Computed values

monoclinic TiSn3S6Se2 (space group Cm) was studied in SCAN, where its computed width of the largest electronic gap close to EF equals 0.441 eV and its computed HOMO-LUMO gap equals 0.441 eV.
Within r2SCANh, the In_Cd defect in trigonal ordered Cd0.5Mg0.5Te (space group P3m1) (x_In = 11.1%) is found to have a computed width of the largest electronic gap close to EF of 1.321 eV, a computed HOMO-LUMO gap of 0.033 eV, a total spin moment ms of the cell of 1 μB and a largest local spin magnetic moment μ_spin of 0.173 μB.
Within PBE0@PBE, trigonal ordered In0.75Ga0.25Se (space group P3m1) is found to have a computed width of the largest electronic gap close to EF of 1.630 eV and a computed HOMO-LUMO gap of 1.630 eV.
A neutral S vacancy in Ga2S2Te (space group I41md) (30-atom cell) was studied in HSE06@PBE, where its computed width of the largest electronic gap close to EF equals 2.308 eV and its computed HOMO-LUMO gap equals 2.308 eV.
Within DFT-PBE, the Ag_Mg defect (site 2 of 2) in monoclinic ordered Mg0.4Hg0.2Zn0.4Te (space group Cm) (sublattice concentration 1/6) is found to have a computed width of the largest electronic gap close to EF of 0.507 eV and a computed HOMO-LUMO gap of 0.000 eV.
Within DFT-PBE, SnSiC2 (space group P3m1) is found to have a computed width of the largest electronic gap close to EF of 0.784 eV and a computed HOMO-LUMO gap of 0.784 eV.
Within HSE03, rock salt BaSe is found to have a computed width of the largest electronic gap close to EF of 2.556 eV and a computed HOMO-LUMO gap of 2.556 eV. In the lab, it shows a band gap of 3.6 eV.
orthorhombic ordered Sn0.75Ge0.25O2 (space group Immm) was studied in HSE06@PBE, where its computed width of the largest electronic gap close to EF equals 2.714 eV and its computed HOMO-LUMO gap equals 2.714 eV.